First-principles data

HSE06+D3 gives KCdInAs2 in Pnma a ΔH_f of -0.41 eV atom⁻¹.
r2SCAN+U gives NbVO5 in P21/c a ΔH_f of -2.68 eV atom⁻¹.
r2SCAN gives PbDyBi3Si3O13 in P3 a ΔH_f of -2.40 eV atom⁻¹.
r2SCAN+U gives TiTaO4 in F222 a ΔH_f of -3.18 eV atom⁻¹.
HSE06 gives Na2Sr2(SO4)3 in I2_13 a ΔH_f of -2.12 eV atom⁻¹.
r2SCAN+U gives silver vanadium trioxide (AgVO3) in Pm a ΔH_f of -1.67 eV atom⁻¹.
r2SCAN gives TiTa4MoAs6 in P-6m2 a ΔH_f of -0.61 eV atom⁻¹.
r2SCAN predicts that Sc4Ir7As6 in Im-3m has a ΔH_f of -0.84 eV atom⁻¹.
r2SCAN gives WRuOs in Ama2 a ΔH_f of 0.06 eV atom⁻¹.
r2SCAN predicts that TiTaSbO6 in C2 has a ΔH_f of -2.71 eV atom⁻¹.
r2SCAN predicts that Sr4BiO7 in P21 has a ΔH_f of -2.34 eV atom⁻¹.
r2SCAN+U gives Hf4TiO5 in P31m a ΔH_f of -2.81 eV atom⁻¹.
HSE06+D3 gives SnGeO3 in R-3 a ΔH_f of -1.60 eV atom⁻¹.
r2SCAN+rVV10 gives CaSnTe2 in Pm a ΔH_f of -1.09 eV atom⁻¹.
HSE06 gives Tl2Ca2Pb2Mg3Ge4S16 in I-42d a ΔH_f of -0.95 eV atom⁻¹.
r2SCAN+rVV10 gives Ga9As8N in P1 a ΔH_f of -0.39 eV atom⁻¹.
r2SCAN gives NbGaAl4 in P6_322 a ΔH_f of -0.20 eV atom⁻¹.
r2SCAN gives LuMgScHfO6 in P21 a ΔH_f of -3.59 eV atom⁻¹.
r2SCAN predicts that Re6RuOs in P-6m2 has a ΔH_f of -0.06 eV atom⁻¹.
r2SCAN predicts that Sc3ZnB4 in P-6m2 has a ΔH_f of -0.69 eV atom⁻¹.
r2SCAN predicts that PMW (Pb2MgWO6) in Pa-3 has a ΔH_f of -2.09 eV atom⁻¹.
r2SCAN predicts that Li2La2Pr4Ga in Amm2 has a ΔH_f of -0.06 eV atom⁻¹.
r2SCAN predicts that Cu2SnO3 in P-1 has a ΔH_f of -1.06 eV atom⁻¹.
r2SCANh gives RbKHg2Sb2Te5Se in Pmn21 a ΔH_f of -0.52 eV atom⁻¹.
PBEsol predicts that Y4GaS3 in R-3m has a ΔH_f of -1.76 eV atom⁻¹.
r2SCAN+D4 gives TmOCl in R-3m a ΔH_f of -3.57 eV atom⁻¹. In the lab, it shows a formation enthalpy of -990 kJ/mol, or -3.42 eV/atom (powder, average of published experimental values).
r2SCAN+rVV10 gives ThRhPd2 in P4/mmm a ΔH_f of -0.91 eV atom⁻¹.
r2SCAN predicts that Y2In2Te3Se in R3m has a ΔH_f of -1.24 eV atom⁻¹.
r2SCAN+rVV10 gives mitrofanovite Pt3Te4 in R-3m a ΔH_f of -0.41 eV atom⁻¹.
r2SCAN+rVV10 predicts that Li4Ag2BiSb in P-4m2 has a ΔH_f of -0.43 eV atom⁻¹.
r2SCAN gives CeTiN2 in Pmmn a ΔH_f of -1.75 eV atom⁻¹.
r2SCAN+U gives CuCo3O4 in I4/mcm a ΔH_f of -1.10 eV atom⁻¹.